DFT results

Q: What does DFT (LDA) give for Co2Ni3Si10 (R-3m, rhombohedral)?
A: The calculated E_g is 0.00 eV.

Task: estimate the vdW-DF-cx result for NbNi3 (Pmmn).
Answer: calculated E_g 0.00 eV

Q: What does DFT (r2SCAN) give for NiAs-type TiSe?
A: The N(E) within ~0.2 eV of E_F is 0.619 states/eV per atom and the average Fermi velocity is 2.406 10⁵ m/s.

Q: What does DFT-PBE give for Cr3FeO6 (R3) (-3% biaxial strain in the (0001) plane)?
A: The length of lattice vector a is 4.815 angstrom, the lattice parameter c is 14.30 angstrom, the mass density is 5.340 g/cc, the average distance from each atom to its closest neighbor is 1.931 angstrom, the min. Fe–1NN distance is 1.947 angstrom and the longest Fe–neighbour distance in the first coordination sphere is 2.134 angstrom.

Task: estimate the DFT (LDA) result for Mn2ZrTiO6 (R3, rhombohedral).
Answer: enthalpy of formation -2.70 eV per atom

Task: estimate the DFT (r2SCAN) result for SbNb2VO10 (Pm, monoclinic).
Answer: average volume per atom 13.1 A^3/atom

Q: What does vdW-DF give for Li2TiMoO6 (P4/mmm, tetragonal) (pressure: 10 GPa) (remark: doubtful)?
A: The N(E) within ~0.2 eV of E_F is 0.084 states/eV per atom.

Q: What does DFT (r2SCAN) give for zinc-blende GaSb (F-43m, cubic)?
A: The calculated smallest valence-to-conduction band gap at the same k-point is 0.499 eV.
Experiment gives it a band gap of 0.67 eV.

Task: estimate the PET-OMat-S (machine-learned potential) result for Pt4Ni2Ge3 (Amm2, orthorhombic).
Answer: lowest optical phonon frequency at Γ (imaginary shown as negative) 37.25 cm-1

Q: What does DFT-PBEsol give for sillimanite (Al2SiO5) ((100) in-plane biaxial strain of +1.6%, no out-of-plane cell relaxation)?
A: The hole effective mass m_h* harmonically averaged over directions is 2.430 m_0, the E(ε) − E(0) is 6.486 meV per atom and the average in-plane stress (σ_xx + σ_yy)/2 (tensile > 0) is 6.433 GPa.

Q: What does DFT-PBE give for ZnAl2CGe (P3m1, trigonal) (pressure: 4 GPa) (remark: doubtful)?
A: The relative volume change is -9.490 %.

Q: What does r²SCAN+D3(BJ) give for ordered In0.5Al0.5N (P3m1, trigonal) (+1.5% equibiaxial strain in (0001))?
A: The lowest optical phonon frequency at Γ (imaginary shown as negative) is 154.6 cm-1, the average ε_∞ is 5.604 and the isotropically averaged refractive index n(λ → ∞) is 2.367.

Task: estimate the DFT (LDA) result for Pb2InTaO6 (P4/mmm).
Answer: calculated smallest valence-to-conduction band gap at the same k-point 2.321 eV

Task: estimate the DFT-PBE result for HfSnS4 (P-4m2).
Answer: average volume per atom 22.1 A^3/atom

Q: What does PET-MAD-S 1.6 (machine-learned potential) give for bcc Ti (remark: doubtful: the cell is unstable against strain in DFT)?
A: The second-order elastic constant C11 is 64.87 GPa, the second-order elastic constant C12 is 110.2 GPa and the second-order elastic constant C44 is 36.15 GPa.

Q: What does DFT-PBE give for Ru2HgSi (P4/mmm) (+2.4% uniaxial strain along [110], other dimensions held)?
A: The N(E) within ~0.2 eV of E_F is 1.094 states/eV per atom and the average Fermi velocity is 3.050 10⁵ m/s.

Q: What does DFT-PBEsol give for TiTaNb2N4 (P3m1, trigonal)?
A: The N(E) within ~0.2 eV of E_F is 0.348 states/eV per atom.

Task: estimate the PET-OMAD-S (machine-learned potential) result for ordered Ge1.5Si1.5N4 (R3, rhombohedral).
Answer: enthalpy of formation -0.65 eV per atom

Q: What does DFT (LDA) give for zinc-blende CdS?
A: The average volume per atom is 24.4 A^3/atom.
Experimentally, it has a volume of 24.81 Å³/atom (diffraction).

Task: estimate the RPBE result for WTiV2O8 (Pm, monoclinic) ([010]–[001] shear strain: +1.8%).
Answer: N(E) within ~0.4 eV of E_F 0.370 states/eV per atom, spin polarisation near the Fermi level 75.05 % and highest spin magnetic moment among all atomic sites 1.552 Bohr magnetons

Q: What does DFT (r2SCAN) give for ordered ZnS0.5Se0.5 (P3m1, trigonal) (remark: without LO-TO splitting)?
A: The maximum zone-center phonon frequency (no LO-TO splitting) is 305 cm-1.

Q: What does DFT (LDA) give for ordered Si0.375Ge0.625 (Cm, monoclinic) ((001) in-plane biaxial strain of +1.5%, no out-of-plane cell relaxation)?
A: The E(ε) − E(0) is 5.768 meV per atom and the average in-plane stress (σ_xx + σ_yy)/2 (tensile > 0) is 2.852 GPa.

Task: estimate the RPBE result for Zr2VRu3Si3 (Amm2, orthorhombic) ([100]–[010] shear strain: +3.6%).
Answer: N(E) within ~0.2 eV of E_F 0.616 states/eV per atom, spin polarisation near the Fermi level 24.50 % and highest spin magnetic moment among all atomic sites 1.086 Bohr magnetons

Q: What does HSE06@PBE give for ordered Hf0.5Zr0.5O2 (Pc, monoclinic) (+2.4% uniaxial deformation along [010], cell otherwise fixed)?
A: The calculated smallest valence-to-conduction band gap at the same k-point is 6.243 eV.

Task: estimate the DFT-PBEsol result for Pt3PdGe2Si2 (Pm, monoclinic) ((001) in-plane biaxial strain of +3%, no out-of-plane cell relaxation).
Answer: N(E) within ~0.2 eV of E_F 0.258 states/eV per atom, E(ε) − E(0) 28.11 meV per atom and average in-plane stress (σ_xx + σ_yy)/2 (tensile > 0) 9.559 GPa

Task: estimate the PET-OMAD-S (machine-learned potential) result for TiO2 (P3221) (-0.8% biaxial strain in the (0001) plane) (remark: without LO-TO splitting).
Answer: maximum zone-center phonon frequency (no LO-TO splitting) 972 cm-1
In the lab, unstrained TiO2 (rutile, P42/mnm) shows a highest zone-centre phonon of 826 cm⁻¹ (Raman-active B2g mode).

Task: estimate the MACE-MPA-0 (machine-learned potential) result for HfVN2 (P4/mmm, tetragonal) (-3.6% uniaxial deformation along [100], cell otherwise fixed) (remark: not the ground state).
Answer: E(ε) − E(0) 18.70 meV per atom and uniaxial stress σ (positive in tension) -16.77 GPa

Q: What does DFT (LDA) give for CoAg2Cu (Pmm2) (at 3 GPa)?
A: The average volume per atom is 13.4 A^3/atom.

Q: What does DFT-PBE give for LiTl2InF6 (Fm-3m, cubic) (remark: doubtful)?
A: The total (electronic + ionic) dielectric constant is 31.4.

Q: What does HSE06@PBE give for ordered Sn0.4Si0.6 (C2/m, monoclinic) ([001]–[010] shear strain: +2.4%)?
A: The calculated E_g is 0.68 eV.

Q: What does PBE+D3(BJ) give for Hf2VS6 (C2/m)?
A: The min. V–1NN distance is 2.396 angstrom and the longest V–neighbour distance in the first coordination sphere is 2.407 angstrom.

Task: estimate the SevenNet-0 (machine-learned potential) result for Sn3Ge4C (P3m1, trigonal) (-1.5% equibiaxial strain in (10-10)).
Answer: E(ε) − E(0) 1.850 meV per atom and average in-plane stress (σ_xx + σ_yy)/2 (tensile > 0) -0.939 GPa